{"formula": "monoclinic InCl3", "sg": "C2/m", "xc": "DFT (LDA)", "theoretical band gap [eV]": 3.34}
{"formula": "Na2Ta4O11", "sg": "R-3c", "observed": "volume = 11.92 Å³/atom (293 K, diffraction)", "xc": "DFT-PBE", "volume [Å³ per atom]": 12.3}
{"formula": "AlB2-type MgB2", "sg": "P6/mmm", "observed": "a = 3.086, c = 3.524 Å (hexagonal AlB2-type, ceramic, X-ray diffraction)", "xc": "LAK", "lattice constant a [Å]": 3.068, "lattice constant c [Å]": 3.482}
{"formula": "CuH", "sg": "P63mc", "observed": "a = 2.89, c = 4.61 Å (wurtzite, X-ray and neutron diffraction)", "xc": "HSEsol", "lattice constant a [Å]": 2.828, "lattice constant c [Å]": 4.502}
{"formula": "fct FePt", "xc": "DFT (r2SCAN)", "cohesive energy [eV per atom]": 5.50}
{"formula": "tetragonal La10OSe14", "sg": "I41/acd", "observed": "a = 15.888, c = 21.014 Å (153 K, diffraction)", "xc": "r2SCAN+rVV10", "lattice constant a [Å]": 15.925, "lattice constant c [Å]": 21.052}
{"formula": "NaCl-type SrO", "observed": "volume = 17.18 Å³/atom (diffraction)", "xc": "PBE0", "volume [Å³ per atom]": 17.1}
{"formula": "cubic EuTiO3", "sg": "Pm-3m", "xc": "DFT (r2SCAN)", "spin moment of Eu [μB]": 6.68}
{"formula": "orthorhombic NiB", "sg": "Cmcm", "observed": "formation enthalpy = -46.4 kJ/mol, or -0.24 eV/atom (orthorhombic, 298 K)", "xc": "PET-OMATPES (a learned potential that was trained on r2SCAN), at its own relaxed structure and not DFT's", "energy of formation [eV per atom]": -0.25}
{"formula": "orthorhombic BaFe2Se3", "sg": "Pnma", "observed": "volume = 25.21 Å³/atom (300 K, diffraction)", "xc": "revPBE", "volume [Å³ per atom]": 26.7}
{"formula": "orthorhombic KV2O4(IO3)3", "sg": "Ima2", "xc": "B3LYP", "theoretical least direct gap [eV]": 3.35}
{"formula": "Heusler Mn2VGa", "observed": "volume = 14.15 Å³/atom (diffraction)", "xc": "r2SCAN+D3", "volume [Å³ per atom]": 13.6}
{"formula": "zircon-type ScPO4", "sg": "I41/amd", "observed": "optical gap = 7.5 eV (powder, exciton peak in VUV luminescence excitation spectrum)", "xc": "revTPSS", "theoretical band gap [eV]": 4.88}
{"formula": "monoclinic GaTe", "sg": "C2/m", "xc": "BLYP", "remark": "it relaxed far from the starting structure", "highest phonon at Γ with LO-TO splitting [cm⁻¹]": 252}
{"formula": "orthorhombic Mg10Si3O14(OH)4", "sg": "Pnn2", "xc": "r2SCAN+rVV10", "theoretical band gap [eV]": 6.10}
{"formula": "alpha-Zn3P2", "sg": "P42/nmc", "observed": "band gap = 1.5 eV (300 K, direct)", "xc": "DFT-PBEsol", "theoretical least direct gap [eV]": 0.25}
{"formula": "scheelite LiYF4", "case": "single point on the r2SCAN geometry", "observed": "band gap = 10.0 eV (scheelite)", "xc": "an optimally tuned hybrid with spin-orbit coupling", "theoretical least direct gap [eV]": 13.44}
{"formula": "monoclinic Bi2CdS4", "sg": "C2/m", "case": "structure from r2SCAN with the rVV10 vdW correction", "xc": "QSGW", "theoretical least direct gap [eV]": 2.35}
{"formula": "α-BeCl2", "xc": "hybrid DFT (HSE06)", "theoretical band gap [eV]": 7.63}
{"formula": "cubic Rh", "sg": "Fm-3m", "observed": "Debye temperature = 512 K (compiled low-temperature limit)", "xc": "HSE06+D3", "Debye temperature [K]": 544}
{"formula": "orthorhombic YFeO3", "sg": "Pnma", "xc": "r2SCAN, with HSE06's ε∞", "static permittivity": 29.1}
{"formula": "NbS2Cl2", "sg": "C2/m", "xc": "DFT (r2SCAN)", "energy of formation [eV per atom]": -1.24}
{"formula": "δ-CsPbI3", "sg": "Pnma", "observed": "a = 8.864, b = 12.484, c = 8.578 Å (295 K, diffraction, on the paper's own axes)", "xc": "MS2", "lattice constant a [Å]": 10.645, "lattice constant b [Å]": 4.820, "lattice constant c [Å]": 17.988}
{"formula": "melilite-type Sr2CdGe2OS6", "case": "single point on the r2SCAN geometry", "observed": "band gap = 2.95 eV (tetragonal)", "xc": "G₀W₀@PBE", "theoretical band gap [eV]": 4.01}
{"formula": "hexagonal Sc5Ga3", "sg": "P63/mcm", "xc": "HSEsol", "net moment [μB per atom]": 0.00}
{"formula": "RTA (RbTiO(AsO4))", "xc": "HSEsol", "theoretical least direct gap [eV]": 4.97}
{"formula": "K2Hg(CN)4", "sg": "Fd-3m", "observed": "formation enthalpy = -0.0303 eV/atom", "xc": "BEEF-vdW", "energy of formation [eV per atom]": -0.01}
{"formula": "hexagonal CdS", "observed": "CdS (F-43m): highest zone-centre phonon = 246 cm⁻¹ (film, 4.1 nm, 100 K, in situ resonant Raman)", "xc": "AM05", "remark": "without LO-TO splitting", "top optical phonon [cm⁻¹]": 291}
{"formula": "inverse spinel NiFe2O4", "sg": "Imma", "xc": "PBE0", "remark": "in the model cell's axes, which needn't be the real crystal's", "elastic constant C11 [GPa]": 327, "elastic constant C12 [GPa]": 128, "elastic constant C13 [GPa]": 153, "elastic constant C33 [GPa]": 280, "elastic constant C44 [GPa]": 89.0, "elastic constant C66 [GPa]": 63.7}
{"formula": "geikielite (MgTiO3)", "sg": "R-3", "observed": "highest zone-centre phonon = 714 cm⁻¹ (powder, 293 K, Raman spectroscopy)", "xc": "DFT (r2SCAN)", "remark": "without LO-TO splitting", "top optical phonon [cm⁻¹]": 717}
{"formula": "zero-dimensional perovskite Cs4PbBr6", "sg": "R-3c", "case": "on the r2SCAN+rVV10 structure", "observed": "optical gap = 3.9 eV (Pb2+ A-band transition energy)", "xc": "DD-r2SCANH with spin-orbit coupling", "theoretical band gap [eV]": 5.35}
{"formula": "CeMoO4Cl", "sg": "Pc", "observed": "volume = 15.71 Å³/atom (297 K, diffraction)", "xc": "DFT (r2SCAN)", "volume [Å³ per atom]": 15.8}